First-principles data

Task: estimate the DFT (PBEsol) result for a (010)-oriented surface of Cu3Pt (space group C2/m, #12) (8.1 Å film).
Answer: surface energy γ 2.0 J m-2

Q: What does DFT (PBEsol) give for the point defect Ge_As (site 1 of 4) in ordered InP0.2As0.8 (space group Cm, #8) (1 in 12) (remark: doubtful)?
A: The energy of substitution is 1.1 eV.

Task: estimate the DFT (PBE) result for the neutral point defect V_Zr in SnZrSr2O6 (space group I4/m, #87) (40-atom cell, from the pure elements).
Answer: defect formation energy 16.2 eV

Q: What does DFT (PBEsol) give for TiSiN2O (space group Cm, #8)?
A: The conduction-band effective mass is 1.67 mₑ.

Q: What does CHGNet 0.3.0 (machine-learned potential) give for ferroelectric lithium tantalate (space group R3c, #161)?
A: The Voigt–Reuss–Hill shear modulus is 64.30 GPa, the isotropic Young's modulus in the Voigt–Reuss–Hill (VRH) scheme is 160.5 GPa, the elastic stiffness c11 is 180.3 GPa, the elastic stiffness c12 is 46.69 GPa, the elastic stiffness c13 is 75.19 GPa and the elastic stiffness c33 is 211.5 GPa.
Measurements on it find a shear modulus of 92.02 GPa (trigonal, 298 K, Hill average of measured adiabatic single-crystal elastic constants), a Young's modulus of 200 GPa (approximate value), a C11 of 228 GPa (single crystal, 298 K, constant electric field), a C12 of 46.43 GPa (296 K, ultrasonic velocities), a C13 of 80 GPa (trigonal, single crystal, 293 K, ultrasonic) and a C33 of 271 GPa (single crystal, 298 K, constant field).

Task: estimate the rev-vdW-DF2 result for a 2D sheet of α-germanium monosulfide (2 layers).
Answer: theoretical electronic band gap 1.4 eV
Experimentally, GeS (Pnma) has a band gap of 1.6 eV (nanostructure, 60 layers, absorption edge).

Q: What does TPSS give for H4MnO2Br2 (space group C2/m, #12)?
A: The net magnetization is 0.6 Bohr magnetons per atom.

Task: estimate the DFT (PBEsol) result for rock-salt titanium carbide (space group Fm-3m, #225).
Answer: DOS near E_F (about ±0.2 eV) 0.149 states/eV per atom and average Fermi velocity 5.596 10⁵ m/s

Q: What does DFT (PBE) give for a thin (001)-oriented layer of magnesium oxide (about 8 Å thick, with Te for the outermost O)?
A: The DOS near E_F (about ±0.2 eV) is 0.295 states/eV per atom.

Q: What does DFT-LDA give for MnZnTe2 (space group P312, #149) (remark: not the ground state; doubtful: it includes the strain energy of another functional's geometry)?
A: The ΔH_f is 0.1 eV/atom.

Task: estimate the DFT (PBEsol) result for a (110)-oriented surface of AuIrMn2 (space group P4/mmm, #123) (7.9 Å film) (remark: not the ground state).
Answer: surface energy γ 2.1 J m-2

Task: estimate the DFT (PBEsol) result for a thin (110)-oriented layer of AlCr2 (about 8 Å thick, with Si for the outermost Al).
Answer: work function φ 4.8 eV

Task: estimate the DFT (PBE) result for C54 titanium digermanide (space group Fddd, #70) (remark: doubtful: it includes the strain energy of another functional's geometry).
Answer: ΔH_f -0.4 eV/atom

Q: What does DFT-LDA give for SnTiSSe3 (space group Pm, #6)?
A: The DOS near E_F (about ±0.2 eV) is 0.288 states/eV per atom.

Task: estimate the DFT (PBE) result for a (110)-oriented surface of Co2HfSc (space group Fm-3m, #225) (6.7 Å film).
Answer: average nearest-neighbor distance 2.618 Å, z_max − z_min of the slab's atomic positions 4.659 Å and shortest nearest-neighbor distance 2.533 Å

Q: What does PBE+D3(BJ) give for the (0001) surface of akimotoite (MgSiO3) (space group R-3) (13.7 Å film) (remark: doubtful: it includes the strain energy of another functional's geometry)?
A: The surface energy γ is 1.5 J m-2.

Task: estimate the PET-OMat-S (machine-learned potential) result for Ni3Fe2 (space group Immm, #71) (remark: without LO-TO splitting).
Answer: highest-frequency Γ mode without LO–TO splitting 270 cm^-1

Q: What does PBE+D3(BJ) give for a neutral As-on-Sb antisite (site 1 of 2) in As2Sb2Se3Te3 (space group Cm) (30-atom cell, from the pure elements)?
A: The defect formation energy is 0.3 eV.

Task: estimate the DFT-LDA result for RhNb (space group P4/mmm, #123).
Answer: DOS near E_F (about ±0.4 eV) 0.883 states/eV per atom

Q: What does MACE-MPA-0 (machine-learned potential) give for a (11-20)-oriented surface of θ-tantalum nitride (8.9 Å film)?
A: The surface energy γ is 2.7 J m-2.

Task: estimate the PW91 result for PtAg3Cu4 (space group Cm).
Answer: DOS near E_F (about ±0.4 eV) 0.306 states/eV per atom

Task: estimate the r2SCAN meta-GGA result for N substituting for S in Rh3Pb2S2 (space group R-3m) (1 in 8).
Answer: DOS near E_F (about ±0.4 eV) 0.458 states/eV per atom

Task: estimate the r2SCAN meta-GGA result for MoW2 (space group Fmmm, #69).
Answer: DOS near E_F (about ±0.4 eV) 0.479 states/eV per atom

Task: estimate the vdW-DF-cx result for I substituting for Se (next to 3 Mo) in WMoS2Se2 (space group P3m1) (1 in 8) (remark: doubtful: it includes the strain energy of another functional's geometry).
Answer: energy of substitution 1.3 eV